zinc-blende SnC [F-43m], Ga dopant on a Sn site (Ga_Sn), on 1 of 16 sublattice sites by r2SCAN meta-GGA => energy of substitution 0.11 eV
Sn3SiS8 [C2/m], sheet, 2 layers by MACE-MPA-0+D3(BJ) (machine-learned potential) => cleaving energy 0.34 J m-2
monoclinic GeTe [Cm], In dopant on a Ge site (In_Ge), 1-in-16 doping, with -1.5% equibiaxial strain parallel to (11-20) by DFT (PBEsol) => energy of substitution -0.10 eV
Ge11Si [P1], neutral Si-on-Ge antisite (site 11 of 11), 24-atom cell, Si-rich by LAK (remark: doubtful: it includes the strain energy of another functional's geometry) => formation enthalpy 0.08 eV
cubic barium hafnium zirconium oxide Ba2HfZrO6 [Fm-3m], neutral Zr antisite on the Hf site (Zr_Hf), calculated in a cell of 40 atoms by HSE06@PBE => calculated width of the largest electronic gap close to EF 5.173 eV, calculated HOMO-LUMO energy gap ΔEHL 5.173 eV
3R-MoSSe [R3m], sheet, 2 layers by HSEsol => calculated energy gap 1.44 eV; vs expt.: MoSSe (P3m1): optical gap = 1.78 eV (film, 1 layer, 0 K, photoluminescence of the neutral exciton)
orthorhombic tungsten molybdenum sulfide WMo3S8 [Pmm2], neutral Mo-site vacancy (V_Mo) (site 2 of 3), calculated in a cell of 24 atoms by PBE+D3(BJ) => avg. 1NN radial relaxation around the defect (+ outward, − inward) -0.017 angstrom, maximum atomic displacement in the host lattice 0.028 angstrom
rhombohedral In2Al3P2As3 [R3m] by PBE+D3(BJ) => calculated min. direct gap 1.190 eV